Computed values

formula	symmetry	functional	result	experiment
GaSi3	P-3, no. 147	PET-MAD, harmonic, on a structure that the potential relaxed and DFT didn't	wavenumber of the lowest-lying q = 0 optical phonon computed with an ML potential (negative for an unstable mode) 21 cm-1; highest zone-centre mode wavenumber from an ML force field neglecting LO/TO splitting 516 cm-1; lowest phonon frequency at cell-doubling wavevectors from a machine-learning potential (negative if imaginary) 12 cm-1; largest imaginary phonon frequency from a machine-learning potential (given as negative, 0 if none) 0 cm-1; highest phonon frequency from a machine-learned interatomic potential 516 cm-1; mean phonon frequency ⟨ω⟩ (MLIP) 280 cm-1	-
ZrMg2O3	P-4m2, no. 115	PET-MAD, harmonic, on a structure that the potential relaxed and DFT didn't	wavenumber of the lowest-lying q = 0 optical phonon computed with an ML potential (negative for an unstable mode) 18 cm-1; highest zone-centre mode wavenumber from an ML force field neglecting LO/TO splitting 751 cm-1; lowest phonon frequency at cell-doubling wavevectors from a machine-learning potential (negative if imaginary) -153 cm-1; largest imaginary phonon frequency from a machine-learning potential (given as negative, 0 if none) -153 cm-1; highest phonon frequency from a machine-learned interatomic potential 751 cm-1	-
InCu5Te4	P3m1, no. 156	PET-MAD, harmonic, on a structure that the potential relaxed and DFT didn't	wavenumber of the lowest-lying q = 0 optical phonon computed with an ML potential (negative for an unstable mode) -12 cm-1; highest zone-centre mode wavenumber from an ML force field neglecting LO/TO splitting 203 cm-1; lowest phonon frequency at cell-doubling wavevectors from a machine-learning potential (negative if imaginary) -42 cm-1; largest imaginary phonon frequency from a machine-learning potential (given as negative, 0 if none) -42 cm-1; highest phonon frequency from a machine-learned interatomic potential 207 cm-1	-
Y2Sr3Si3	Pc, no. 7	a learned potential, harmonic, on a structure that the potential relaxed and DFT didn't	wavenumber of the lowest-lying q = 0 optical phonon computed with an ML potential (negative for an unstable mode) 21 cm-1; highest zone-centre mode wavenumber from an ML force field neglecting LO/TO splitting 340 cm-1; lowest phonon frequency at cell-doubling wavevectors from a machine-learning potential (negative if imaginary) 10 cm-1; largest imaginary phonon frequency from a machine-learning potential (given as negative, 0 if none) 0 cm-1; highest phonon frequency from a machine-learned interatomic potential 342 cm-1; mean phonon frequency ⟨ω⟩ (MLIP) 152 cm-1	-
SrCuMn2O5	Pnma	PET-OMat, harmonic, on a structure that the potential relaxed and DFT didn't	wavenumber of the lowest-lying q = 0 optical phonon computed with an ML potential (negative for an unstable mode) 78 cm-1; highest zone-centre mode wavenumber from an ML force field neglecting LO/TO splitting 618 cm-1; lowest phonon frequency at cell-doubling wavevectors from a machine-learning potential (negative if imaginary) 43 cm-1; largest imaginary phonon frequency from a machine-learning potential (given as negative, 0 if none) 0 cm-1; highest phonon frequency from a machine-learned interatomic potential 619 cm-1; mean phonon frequency ⟨ω⟩ (MLIP) 307 cm-1	-
ZrPdCa2O6	P21/m, no. 11	PET-MAD, harmonic, on a structure that the potential relaxed and DFT didn't	wavenumber of the lowest-lying q = 0 optical phonon computed with an ML potential (negative for an unstable mode) 80 cm-1; highest zone-centre mode wavenumber from an ML force field neglecting LO/TO splitting 653 cm-1; lowest phonon frequency at cell-doubling wavevectors from a machine-learning potential (negative if imaginary) 38 cm-1; largest imaginary phonon frequency from a machine-learning potential (given as negative, 0 if none) 0 cm-1; highest phonon frequency from a machine-learned interatomic potential 672 cm-1; mean phonon frequency ⟨ω⟩ (MLIP) 350 cm-1	-
RuTlO4	P21/c, no. 14	PET-OMat, harmonic, on a structure that the potential relaxed and DFT didn't	wavenumber of the lowest-lying q = 0 optical phonon computed with an ML potential (negative for an unstable mode) 30 cm-1; highest zone-centre mode wavenumber from an ML force field neglecting LO/TO splitting 689 cm-1; lowest phonon frequency at cell-doubling wavevectors from a machine-learning potential (negative if imaginary) 18 cm-1; largest imaginary phonon frequency from a machine-learning potential (given as negative, 0 if none) 0 cm-1; highest phonon frequency from a machine-learned interatomic potential 689 cm-1; mean phonon frequency ⟨ω⟩ (MLIP) 311 cm-1	-
InTa3N6	Ia-3	PET-MAD, harmonic, on a structure that the potential relaxed and DFT didn't	wavenumber of the lowest-lying q = 0 optical phonon computed with an ML potential (negative for an unstable mode) 95 cm-1; highest zone-centre mode wavenumber from an ML force field neglecting LO/TO splitting 832 cm-1; lowest phonon frequency at cell-doubling wavevectors from a machine-learning potential (negative if imaginary) 64 cm-1; largest imaginary phonon frequency from a machine-learning potential (given as negative, 0 if none) 0 cm-1; highest phonon frequency from a machine-learned interatomic potential 847 cm-1; mean phonon frequency ⟨ω⟩ (MLIP) 375 cm-1	-
Ru2MgSe5	Cmc21, no. 36	PET-MAD, harmonic, on a structure that the potential relaxed and DFT didn't	wavenumber of the lowest-lying q = 0 optical phonon computed with an ML potential (negative for an unstable mode) 21 cm-1; highest zone-centre mode wavenumber from an ML force field neglecting LO/TO splitting 344 cm-1; lowest phonon frequency at cell-doubling wavevectors from a machine-learning potential (negative if imaginary) -46 cm-1; largest imaginary phonon frequency from a machine-learning potential (given as negative, 0 if none) -46 cm-1; highest phonon frequency from a machine-learned interatomic potential 344 cm-1	-
Al2N	P3m1	PET-MAD, harmonic, on a structure that the potential relaxed and DFT didn't	wavenumber of the lowest-lying q = 0 optical phonon computed with an ML potential (negative for an unstable mode) 11 cm-1; highest zone-centre mode wavenumber from an ML force field neglecting LO/TO splitting 859 cm-1; lowest phonon frequency at cell-doubling wavevectors from a machine-learning potential (negative if imaginary) -27 cm-1; largest imaginary phonon frequency from a machine-learning potential (given as negative, 0 if none) -27 cm-1; highest phonon frequency from a machine-learned interatomic potential 871 cm-1	-
SrCO3	P63/m, no. 176	a learned potential, harmonic, on a structure that the potential relaxed and DFT didn't	wavenumber of the lowest-lying q = 0 optical phonon computed with an ML potential (negative for an unstable mode) 48 cm-1; highest zone-centre mode wavenumber from an ML force field neglecting LO/TO splitting 1561 cm-1; lowest phonon frequency at cell-doubling wavevectors from a machine-learning potential (negative if imaginary) 21 cm-1; largest imaginary phonon frequency from a machine-learning potential (given as negative, 0 if none) 0 cm-1; highest phonon frequency from a machine-learned interatomic potential 1583 cm-1; mean phonon frequency ⟨ω⟩ (MLIP) 530 cm-1	SrCO3 (Pnma): highest zone-centre phonon = 1546 cm⁻¹ (298 K, Raman spectroscopy)
TiMg3O5	Cmcm, no. 63	PET-MAD, harmonic, on a structure that the potential relaxed and DFT didn't	wavenumber of the lowest-lying q = 0 optical phonon computed with an ML potential (negative for an unstable mode) 90 cm-1; highest zone-centre mode wavenumber from an ML force field neglecting LO/TO splitting 795 cm-1; lowest phonon frequency at cell-doubling wavevectors from a machine-learning potential (negative if imaginary) 43 cm-1; largest imaginary phonon frequency from a machine-learning potential (given as negative, 0 if none) 0 cm-1; highest phonon frequency from a machine-learned interatomic potential 825 cm-1; mean phonon frequency ⟨ω⟩ (MLIP) 397 cm-1	-
BaSrY2S5	Cmcm	PET-MAD, harmonic, on a structure that the potential relaxed and DFT didn't	wavenumber of the lowest-lying q = 0 optical phonon computed with an ML potential (negative for an unstable mode) 31 cm-1; highest zone-centre mode wavenumber from an ML force field neglecting LO/TO splitting 339 cm-1; lowest phonon frequency at cell-doubling wavevectors from a machine-learning potential (negative if imaginary) 21 cm-1; largest imaginary phonon frequency from a machine-learning potential (given as negative, 0 if none) 0 cm-1; highest phonon frequency from a machine-learned interatomic potential 339 cm-1; mean phonon frequency ⟨ω⟩ (MLIP) 173 cm-1	-
TeO2	Pnma, no. 62	a learned potential, harmonic, on a structure that the potential relaxed and DFT didn't	wavenumber of the lowest-lying q = 0 optical phonon computed with an ML potential (negative for an unstable mode) -121 cm-1; highest zone-centre mode wavenumber from an ML force field neglecting LO/TO splitting 837 cm-1; lowest phonon frequency at cell-doubling wavevectors from a machine-learning potential (negative if imaginary) -96 cm-1; largest imaginary phonon frequency from a machine-learning potential (given as negative, 0 if none) -121 cm-1; highest phonon frequency from a machine-learned interatomic potential 842 cm-1	TeO2 (P43212): highest zone-centre phonon = 786 cm⁻¹ (single crystal, 85 K, Raman scattering)
In2Be3O4	Cmm2, no. 35	PET-MAD, harmonic, on a structure that the potential relaxed and DFT didn't	wavenumber of the lowest-lying q = 0 optical phonon computed with an ML potential (negative for an unstable mode) 6 cm-1; highest zone-centre mode wavenumber from an ML force field neglecting LO/TO splitting 1030 cm-1; lowest phonon frequency at cell-doubling wavevectors from a machine-learning potential (negative if imaginary) -30 cm-1; largest imaginary phonon frequency from a machine-learning potential (given as negative, 0 if none) -30 cm-1; highest phonon frequency from a machine-learned interatomic potential 1034 cm-1	-
SrMnC2O6	P21/m, no. 11	PET-OMat, harmonic, on a structure that the potential relaxed and DFT didn't	wavenumber of the lowest-lying q = 0 optical phonon computed with an ML potential (negative for an unstable mode) -94 cm-1; highest zone-centre mode wavenumber from an ML force field neglecting LO/TO splitting 1534 cm-1; lowest phonon frequency at cell-doubling wavevectors from a machine-learning potential (negative if imaginary) -95 cm-1; largest imaginary phonon frequency from a machine-learning potential (given as negative, 0 if none) -95 cm-1; highest phonon frequency from a machine-learned interatomic potential 1597 cm-1	-
AlSrSbO4	P-1, no. 2	PET-MAD, harmonic, on a structure that the potential relaxed and DFT didn't	wavenumber of the lowest-lying q = 0 optical phonon computed with an ML potential (negative for an unstable mode) 26 cm-1; highest zone-centre mode wavenumber from an ML force field neglecting LO/TO splitting 786 cm-1; lowest phonon frequency at cell-doubling wavevectors from a machine-learning potential (negative if imaginary) 10 cm-1; largest imaginary phonon frequency from a machine-learning potential (given as negative, 0 if none) 0 cm-1; highest phonon frequency from a machine-learned interatomic potential 786 cm-1; mean phonon frequency ⟨ω⟩ (MLIP) 351 cm-1	-
TiCrF8	P-1, no. 2	PET-OMat, harmonic, on a structure that the potential relaxed and DFT didn't	wavenumber of the lowest-lying q = 0 optical phonon computed with an ML potential (negative for an unstable mode) 65 cm-1; highest zone-centre mode wavenumber from an ML force field neglecting LO/TO splitting 778 cm-1; lowest phonon frequency at cell-doubling wavevectors from a machine-learning potential (negative if imaginary) 16 cm-1; largest imaginary phonon frequency from a machine-learning potential (given as negative, 0 if none) 0 cm-1; highest phonon frequency from a machine-learned interatomic potential 792 cm-1; mean phonon frequency ⟨ω⟩ (MLIP) 310 cm-1	-
In2MoO5	C2/c	PET-OMat, harmonic, on a structure that the potential relaxed and DFT didn't	wavenumber of the lowest-lying q = 0 optical phonon computed with an ML potential (negative for an unstable mode) 93 cm-1; highest zone-centre mode wavenumber from an ML force field neglecting LO/TO splitting 677 cm-1; lowest phonon frequency at cell-doubling wavevectors from a machine-learning potential (negative if imaginary) 45 cm-1; largest imaginary phonon frequency from a machine-learning potential (given as negative, 0 if none) 0 cm-1; highest phonon frequency from a machine-learned interatomic potential 694 cm-1; mean phonon frequency ⟨ω⟩ (MLIP) 325 cm-1	-
GeTeSe4	P21/m	PET-MAD, harmonic, on a structure that the potential relaxed and DFT didn't	wavenumber of the lowest-lying q = 0 optical phonon computed with an ML potential (negative for an unstable mode) 25 cm-1; highest zone-centre mode wavenumber from an ML force field neglecting LO/TO splitting 299 cm-1; lowest phonon frequency at cell-doubling wavevectors from a machine-learning potential (negative if imaginary) 10 cm-1; largest imaginary phonon frequency from a machine-learning potential (given as negative, 0 if none) 0 cm-1; highest phonon frequency from a machine-learned interatomic potential 300 cm-1; mean phonon frequency ⟨ω⟩ (MLIP) 133 cm-1	-
In2Mg2BaN4	P4/m, no. 83	PET-MAD, harmonic, on a structure that the potential relaxed and DFT didn't	wavenumber of the lowest-lying q = 0 optical phonon computed with an ML potential (negative for an unstable mode) 45 cm-1; highest zone-centre mode wavenumber from an ML force field neglecting LO/TO splitting 638 cm-1; lowest phonon frequency at cell-doubling wavevectors from a machine-learning potential (negative if imaginary) 40 cm-1; largest imaginary phonon frequency from a machine-learning potential (given as negative, 0 if none) 0 cm-1; highest phonon frequency from a machine-learned interatomic potential 649 cm-1; mean phonon frequency ⟨ω⟩ (MLIP) 307 cm-1	-
Ga2InHf	I4/mmm, no. 139	PET-MAD, harmonic, on a structure that the potential relaxed and DFT didn't	wavenumber of the lowest-lying q = 0 optical phonon computed with an ML potential (negative for an unstable mode) 62 cm-1; highest zone-centre mode wavenumber from an ML force field neglecting LO/TO splitting 193 cm-1; lowest phonon frequency at cell-doubling wavevectors from a machine-learning potential (negative if imaginary) 36 cm-1; largest imaginary phonon frequency from a machine-learning potential (given as negative, 0 if none) 0 cm-1; highest phonon frequency from a machine-learned interatomic potential 199 cm-1; mean phonon frequency ⟨ω⟩ (MLIP) 123 cm-1	-
Ge2TeS6	C2, no. 5	PET-MAD, harmonic, on a structure that the potential relaxed and DFT didn't	wavenumber of the lowest-lying q = 0 optical phonon computed with an ML potential (negative for an unstable mode) 26 cm-1; highest zone-centre mode wavenumber from an ML force field neglecting LO/TO splitting 468 cm-1; lowest phonon frequency at cell-doubling wavevectors from a machine-learning potential (negative if imaginary) 4 cm-1; largest imaginary phonon frequency from a machine-learning potential (given as negative, 0 if none) 0 cm-1; highest phonon frequency from a machine-learned interatomic potential 473 cm-1; mean phonon frequency ⟨ω⟩ (MLIP) 211 cm-1	-
In2PtGeS5	P-1, no. 2	PET-MAD, harmonic, on a structure that the potential relaxed and DFT didn't	wavenumber of the lowest-lying q = 0 optical phonon computed with an ML potential (negative for an unstable mode) 21 cm-1; highest zone-centre mode wavenumber from an ML force field neglecting LO/TO splitting 392 cm-1; lowest phonon frequency at cell-doubling wavevectors from a machine-learning potential (negative if imaginary) 8 cm-1; largest imaginary phonon frequency from a machine-learning potential (given as negative, 0 if none) 0 cm-1; highest phonon frequency from a machine-learned interatomic potential 393 cm-1; mean phonon frequency ⟨ω⟩ (MLIP) 203 cm-1	-
Al3Zr5C2	Cmcm, no. 63	PET-MAD, harmonic, on a structure that the potential relaxed and DFT didn't	wavenumber of the lowest-lying q = 0 optical phonon computed with an ML potential (negative for an unstable mode) 46 cm-1; highest zone-centre mode wavenumber from an ML force field neglecting LO/TO splitting 563 cm-1; lowest phonon frequency at cell-doubling wavevectors from a machine-learning potential (negative if imaginary) -22 cm-1; largest imaginary phonon frequency from a machine-learning potential (given as negative, 0 if none) -22 cm-1; highest phonon frequency from a machine-learned interatomic potential 617 cm-1	-
Au4SrS3	R-3c, no. 167	PET-MAD, harmonic, on a structure that the potential relaxed and DFT didn't	wavenumber of the lowest-lying q = 0 optical phonon computed with an ML potential (negative for an unstable mode) 18 cm-1; highest zone-centre mode wavenumber from an ML force field neglecting LO/TO splitting 359 cm-1; lowest phonon frequency at cell-doubling wavevectors from a machine-learning potential (negative if imaginary) 24 cm-1; largest imaginary phonon frequency from a machine-learning potential (given as negative, 0 if none) 0 cm-1; highest phonon frequency from a machine-learned interatomic potential 363 cm-1; mean phonon frequency ⟨ω⟩ (MLIP) 155 cm-1	-
MoZr3N6	Cmc21, no. 36	PET-MAD, harmonic, on a structure that the potential relaxed and DFT didn't	wavenumber of the lowest-lying q = 0 optical phonon computed with an ML potential (negative for an unstable mode) 104 cm-1; highest zone-centre mode wavenumber from an ML force field neglecting LO/TO splitting 932 cm-1; lowest phonon frequency at cell-doubling wavevectors from a machine-learning potential (negative if imaginary) 76 cm-1; largest imaginary phonon frequency from a machine-learning potential (given as negative, 0 if none) 0 cm-1; highest phonon frequency from a machine-learned interatomic potential 940 cm-1; mean phonon frequency ⟨ω⟩ (MLIP) 402 cm-1	-
InZn3N3	P-4m2, no. 115	PET-MAD, harmonic, on a structure that the potential relaxed and DFT didn't	wavenumber of the lowest-lying q = 0 optical phonon computed with an ML potential (negative for an unstable mode) 22 cm-1; highest zone-centre mode wavenumber from an ML force field neglecting LO/TO splitting 682 cm-1; lowest phonon frequency at cell-doubling wavevectors from a machine-learning potential (negative if imaginary) 19 cm-1; largest imaginary phonon frequency from a machine-learning potential (given as negative, 0 if none) 0 cm-1; highest phonon frequency from a machine-learned interatomic potential 687 cm-1; mean phonon frequency ⟨ω⟩ (MLIP) 297 cm-1	-
InY3BaSi2	Pm, no. 6	PET-OMat, harmonic, on a structure that the potential relaxed and DFT didn't	wavenumber of the lowest-lying q = 0 optical phonon computed with an ML potential (negative for an unstable mode) 16 cm-1; highest zone-centre mode wavenumber from an ML force field neglecting LO/TO splitting 340 cm-1; lowest phonon frequency at cell-doubling wavevectors from a machine-learning potential (negative if imaginary) 5 cm-1; largest imaginary phonon frequency from a machine-learning potential (given as negative, 0 if none) 0 cm-1; highest phonon frequency from a machine-learned interatomic potential 341 cm-1; mean phonon frequency ⟨ω⟩ (MLIP) 141 cm-1	-
Cu2AgAsO4	P-421c, no. 114	PET-MAD, harmonic, on a structure that the potential relaxed and DFT didn't	wavenumber of the lowest-lying q = 0 optical phonon computed with an ML potential (negative for an unstable mode) -30 cm-1; highest zone-centre mode wavenumber from an ML force field neglecting LO/TO splitting 773 cm-1; lowest phonon frequency at cell-doubling wavevectors from a machine-learning potential (negative if imaginary) -24 cm-1; largest imaginary phonon frequency from a machine-learning potential (given as negative, 0 if none) -30 cm-1; highest phonon frequency from a machine-learned interatomic potential 778 cm-1	-
InRuCa3P4	Cmc21, no. 36	PET-MAD, harmonic, on a structure that the potential relaxed and DFT didn't	wavenumber of the lowest-lying q = 0 optical phonon computed with an ML potential (negative for an unstable mode) 34 cm-1; highest zone-centre mode wavenumber from an ML force field neglecting LO/TO splitting 427 cm-1; lowest phonon frequency at cell-doubling wavevectors from a machine-learning potential (negative if imaginary) 17 cm-1; largest imaginary phonon frequency from a machine-learning potential (given as negative, 0 if none) 0 cm-1; highest phonon frequency from a machine-learned interatomic potential 427 cm-1; mean phonon frequency ⟨ω⟩ (MLIP) 201 cm-1	-
Ru2ZrO5	Pmn21, no. 31	PET-OMat, harmonic, on a structure that the potential relaxed and DFT didn't	wavenumber of the lowest-lying q = 0 optical phonon computed with an ML potential (negative for an unstable mode) 20 cm-1; highest zone-centre mode wavenumber from an ML force field neglecting LO/TO splitting 767 cm-1; lowest phonon frequency at cell-doubling wavevectors from a machine-learning potential (negative if imaginary) -34 cm-1; largest imaginary phonon frequency from a machine-learning potential (given as negative, 0 if none) -45 cm-1; highest phonon frequency from a machine-learned interatomic potential 783 cm-1	-